vdW-DF-cx gives ZrSe₂ in P4₂/nmc (remark: doubtful: the result may have an error that comes from the set-up or the analysis) an electron band mass of 0.21 mₑ.

PBEsol predicts that MnPtNi₆ in P4/mmm has a net magnetic moment μ of 0.82 μ_B/atom.

GFN1-xTB (tight binding) gives ScGa3O6 in Cm (+1% biaxial strain in the (001) plane) a volume of 10.5 A^3/atom.

r²SCAN predicts that Ti₂MoN₃ in Immm (under an applied pressure of 4 GPa) has a volume of 9.6 A^3/atom.

PBEsol predicts that Sc4YN5 in Immm (remark: without LO-TO splitting) has an ω_max(Γ) of 632 cm^-1.

Experiment gives unstrained SiC (3-layer polytype, F-43m) a highest zone-centre phonon of 795 cm⁻¹ (Raman). GFN1-xTB (tight binding) predicts that 2H-SiC in P63mc (-0.5% uniaxial strain along [11-20]) (remark: without LO-TO splitting) has an ω_max(Γ) of 714 cm^-1.

PBEsol predicts that PbSiGe₂ in P4̄m2 has a volume of 25.8 A^3/atom.

r²SCAN gives K₂V₅O₁₃ in I4mm a largest atomic spin magnetic moment of 0.860 Bohr magnetons.

PBE predicts that ZrSiN₂O in Cc has a calculated minimum direct band gap of 3.342 eV.

LDA predicts that HgSiSb2 in R3m (at 1.5 GPa) has a N(E) within ~0.2 eV of EF of 0.364 states/eV per atom.

PBEsol gives LiAgCl₂ in Pmn2₁ an incompressibility of 27 GPa.

When unstrained YAlO3 (P63/mmc) is measured, the volume is 12.34 Å³/atom (diffraction). PET-OMat-S (machine-learned potential) gives YAlO₃ in R3̄c (uniaxial strain ∥ [0001]: +0.5%) a volume of 10.4 A^3/atom.

optB88-vdW predicts that MgZnO2 in P-4m2 has a frequency of the lowest Γ-point optical mode (negative values denote imaginary frequencies) of 195.0 cm^-1.

r²SCAN predicts that IrCoAl₂ in P4/mmm has a N(E) within ~0.2 eV of EF of 0.201 states/eV per atom, a mean Fermi velocity ⟨vF⟩ of 6.731 10⁵ m/s, a spin polarisation in the vicinity of the Fermi level of 38.48 % and a largest atomic spin magnetic moment of 0.611 Bohr magnetons.

In the lab, In0.25Ga0.75As (alloy, F-43m) shows a band gap of 1.18 eV (film, strained on GaAs, optical measurement). HSE03 gives InGa₃As₄ in P3m1 a calculated band gap Eg of 0.56 eV.

PBEsol predicts that FeAs4 in C2/c (+1.5% biaxial strain in the (100) plane) has a volume of 18.3 A^3/atom.

PET-OMat-S (machine-learned potential) gives W₇Nb in P4̄m2 (uniaxial strain ∥ [100]: +0.8%) a volume of 16.8 A^3/atom.

PBE gives ZrHf₄N₅ in I4/mmm a volume of 11.8 A^3/atom.

PBE+D3(BJ) predicts that WReS₂Te₂ in P6̄m2 has a N(E) within ~0.2 eV of EF of 0.403 states/eV per atom.

CHGNet 0.3.0+D3(BJ) (machine-learned potential) gives Si₃GeN₄SeO in P1 (biaxial ε∥ = +1.5%, (100) plane) a strain-induced change in total energy of 3.444 meV per atom and an average in-plane normal stress (+ tensile, − compressive) of 2.816 GPa.

PBE predicts that MoGe in P2₁3 has a theoretical density of 8.955 g/cm³, a mean nearest-neighbour distance of 2.507 angstrom, a length of lattice vector a of 5.000 angstrom and an average of the 13 shortest interatomic distances from the Mo site of 2.861 angstrom.

MACE-MPA-0 (machine-learned potential) gives Ni4P3S5 in R3 an incompressibility of 104 GPa.

PET-OMAD-S (machine-learned potential) predicts that Cd₆SeSTe₄ in P3 (uniaxial strain ∥ [11̄00]: +2.4%) has a strain-induced change in total energy of 2.142 meV per atom and a σ_uniaxial (tensile > 0) of 0.895 GPa.

In experiments on Ag2O (Pn-3m), the band gap is 1.46 eV. HSE03 predicts that cubic Ag2O in Pn-3m has a calculated band gap Eg of 0.99 eV.